Simulation summary

CuNiO₅S (space group C2/c, #15) was studied in r²SCAN+U, where its maximum atomic magnetic moment μ_max equals 1.70 μ_B, its saturation magnetic polarisation Js equals 0.00 T and its min(E_non-FM) − EFM equals -11.2 meV per magnetic atom.
Within DFT (r2SCAN), the vanadium sulfide VS (space group Cmcm, #63) is found to have a maximum atomic magnetic moment μ_max of 2.23 μ_B, a saturation magnetic polarisation Js of 0.00 T and a min(E_non-FM) − EFM of -344 meV per magnetic atom.
Cl₂Ni₂O₅Sr₃ (space group I4/mmm, #139) was studied in DFT (r2SCAN), where its maximum atomic magnetic moment μ_max equals 0.80 μ_B, its saturation magnetic polarisation Js equals 0.00 T, its magnitude of the spin polarisation P at the Fermi energy equals 0.0 % and its min(E_non-FM) − EFM equals -55 meV per magnetic atom.
Within r²SCAN+rVV10, Cl₄I₂PbTc (space group P1̄, #2) is found to have a maximum atomic magnetic moment μ_max of 1.96 μ_B, a saturation magnetic polarisation Js of 0.00 T and a min(E_non-FM) − EFM of -24.4 meV per magnetic atom.
the lanthanum manganese bismuth oxide LaMnBiO (space group P4/nmm, #129) was studied in r²SCAN+rVV10, where its maximum atomic magnetic moment μ_max equals 4.15 μ_B, its saturation magnetic polarisation Js equals 0.00 T and its min(E_non-FM) − EFM equals -321 meV per magnetic atom.
Within r²SCAN+rVV10, MgBe2MnTe4 (space group I-42m) is found to have a maximum atomic magnetic moment μ_max of 4.34 μ_B, a saturation magnetic polarisation Js of 0.00 T and a min(E_non-FM) − EFM of -8.7 meV per magnetic atom.
Within DFT (r2SCAN), the silver cobalt manganese selenide AgCoMn₂Se₄ (space group I4̄, #82) is found to have a maximum atomic magnetic moment μ_max of 4.15 μ_B, a saturation magnetic polarisation Js of 0.37 T, a magnitude of the spin polarisation P at the Fermi energy of 100 % and a min(E_non-FM) − EFM of -94 meV per magnetic atom.
Within DFT (r2SCAN), EuTiN2 (space group Fd-3m) is found to have a maximum atomic magnetic moment μ_max of 6.36 μ_B, a saturation magnetic polarisation Js of 1.59 T, a magnitude of the spin polarisation P at the Fermi energy of 69 % and a min(E_non-FM) − EFM of 21 meV per magnetic atom.
Within r²SCAN+U, the lithium beryllium iron oxide LiBe₂FeO₄ (space group I2₁2₁2₁, #24) is found to have a maximum atomic magnetic moment μ_max of 3.74 μ_B, a saturation magnetic polarisation Js of 0.00 T and a min(E_non-FM) − EFM of -11 meV per magnetic atom.
KFeS2 (space group I-4m2) was studied in DFT (PBE), where its maximum atomic magnetic moment μ_max equals 3.00 μ_B, its saturation magnetic polarisation Js equals 0.00 T and its min(E_non-FM) − EFM equals -493 meV per magnetic atom. In experiments on KFeS2 (C2/c), the ordered moment is 2.43 μB (powder, for Fe, neutron diffraction).
Within DFT (r2SCAN), MnCrIr2O5F3 (space group Pmn21) is found to have a maximum atomic magnetic moment μ_max of 4.21 μ_B, a saturation magnetic polarisation Js of 0.00 T, a magnitude of the spin polarisation P at the Fermi energy of 0.0 % and a min(E_non-FM) − EFM of -10 meV per magnetic atom.
As₂F₃Mn₂Ta (space group C2, #5) was studied in PBE0, where its maximum atomic magnetic moment μ_max equals 3.99 μ_B, its saturation magnetic polarisation Js equals 0.00 T and its min(E_non-FM) − EFM equals -28 meV per magnetic atom.
the manganese iron germanide Mn₃FeGe₄ (space group R3, #146) was studied in DFT (PBE), where its maximum atomic magnetic moment μ_max equals 2.05 μ_B, its saturation magnetic polarisation Js equals 0.79 T, its magnitude of the spin polarisation P at the Fermi energy equals 60 % and its min(E_non-FM) − EFM equals 49 meV per magnetic atom.
Within r²SCAN+U+rVV10, CrCl2 (space group Immm) is found to have a maximum atomic magnetic moment μ_max of 3.42 μ_B, a saturation magnetic polarisation Js of 0.00 T and a min(E_non-FM) − EFM of -7 meV per magnetic atom. As measured, CrCl2 (distorted rutile, Pnnm) has an ordered moment of 3.86 μB (for Cr).
Within r²SCAN+U, CrF₅OTa (space group P1, #1) is found to have a maximum atomic magnetic moment μ_max of 3.06 μ_B, a saturation magnetic polarisation Js of 0.00 T and a min(E_non-FM) − EFM of -2 meV per magnetic atom.
Within r²SCAN+U, the calcium iron oxide CaFe₂O₄ (space group R3m, #160) is found to have a maximum atomic magnetic moment μ_max of 3.92 μ_B, a saturation magnetic polarisation Js of 0.69 T and a min(E_non-FM) − EFM of -97 meV per magnetic atom. Experiment gives CaFe2O4 (Pnma) an ordered moment of 4 μB (for Fe, 4.2 K).